- EuFeGe3 (I4mm): SevenNet-l3i5 (machine-learned potential) lowest q = 0 optical phonon frequency ν_opt (minus sign if imaginary) 76.20 cm-1
- Mg3RbKGeP4 (P2, monoclinic), ε_[001] = -2.4%, uniaxial: GGA-PBEsol (remark: without LO-TO splitting) top zone-centre optical mode 374 cm-1
- γ-InSe (R3m, rhombohedral), ε_[1-100] = -3%, uniaxial: HSE06+D3 calculated lowest direct band-gap energy E_dir 1.417 eV, strain energy per atom 5.283 meV atom⁻¹, uniaxial stress (tension positive) -1.847 GPa [measured: unstrained InSe (rhombohedral, R3m): smallest direct gap = 1.35 eV]
- AlKGeO4 (I-4, tetragonal), constrained to the KAlSiO4 lattice: SevenNet-0+D3(BJ) (machine-learned potential) lowest q = 0 optical phonon frequency ν_opt (minus sign if imaginary) 103.0 cm-1
- Cd2As3P (C2, monoclinic): PET-MAD-S 1.6 (machine-learned potential) average κL at 300 K 3.370 W/(m·K), κl,avg (300 K, no isotope scattering) 3.397 W/(m·K)
- nickel germanide (NiGe) (P2_13, cubic): PET-OMAD-S (machine-learned potential) lowest q = 0 optical phonon frequency ν_opt (minus sign if imaginary) 86.94 cm-1
- intermetallic InAuNiSn (P3m1, trigonal), biaxially strained by +0.75% in the (11-20) plane: r²SCAN strain component in the direction normal to (11-20) -0.966 %
- TiMoCN (R3m, rhombohedral), at 7.5 gigapascals: r²SCAN (remark: without LO-TO splitting) top zone-centre optical mode 701 cm-1
- beryllium calcium oxide (BeCa2O3) (Imm2, orthorhombic): LDA (remark: doubtful: it includes the strain energy of another functional's geometry) formation energy per atom -3.01 eV per atom
- yttrium cobalt germanide (Y2Co3Ge) (R-3m, rhombohedral): HSE volume 15.4 Å³/atom
- Cu2Ge3O8 (C2/m, monoclinic): revPBE0 (remark: not the ground state) magnetic moment per atom 0.15 Bohr magnetons per atom
- intermetallic ZrVAg (P4/nmm, tetragonal): LDA+SOC density of states within about 0.2 eV of the Fermi energy 0.839 states/eV per atom
- AlFBrI (R3m, rhombohedral): BEEF-vdW lowest q = 0 optical phonon frequency ν_opt (minus sign if imaginary) -189.0 cm-1
- orthorhombic AgCNS, biaxially strained by -3% in the (001) plane: LDA volume 18.1 Å³/atom [measured: unstrained AgCNS (Pnnm): volume = 20.16 Å³/atom (diffraction)]
- VKF2Cl2 (P4/mmm, tetragonal): r2SCAN-L magnetic moment per atom 0.33 Bohr magnetons per atom
- beryllium zinc selenide (BeZnSe2) (Pna2_1, orthorhombic), at 6 gigapascals: HSE calculated band-gap energy 3.86 eV
- Cd2Ba4Sb3P (Cm, monoclinic): GGA-PBEsol volume 34.8 Å³/atom
- Cu2InGaS4 (I-42m): r²SCAN volume 19.8 Å³/atom
- intermetallic Pd2CuSn (I4/mmm, tetragonal), biaxially strained by -3% in the (010) plane: GGA-PBEsol lowest q = 0 optical phonon frequency ν_opt (minus sign if imaginary) 103.2 cm-1
- KNaIn2Br4 (P2/m): GGA-PBEsol electron band mass 0.37 m0
- antiperovskite Lu3InN (Pm-3m): BEEF-vdW formation energy per atom -0.92 eV per atom
- intermetallic Zr2RuIn (P4/mmm, tetragonal), at 16 gigapascals: r²SCAN volume 18.0 Å³/atom
- Au2AgTeSe3Cl (Cm, monoclinic): AK13 (remark: doubtful) electron band mass 0.57 m0
- intermetallic BaCaLa2Ir (P4/mmm, tetragonal): optB88-vdW density of states within about 0.2 eV of the Fermi energy 0.906 states/eV per atom, G_Hill 20.53 GPa, modulus of elasticity (Hill average) 53.66 GPa, elastic stiffness c11 94.26 GPa, elastic stiffness c12 33.64 GPa, elastic stiffness c13 22.76 GPa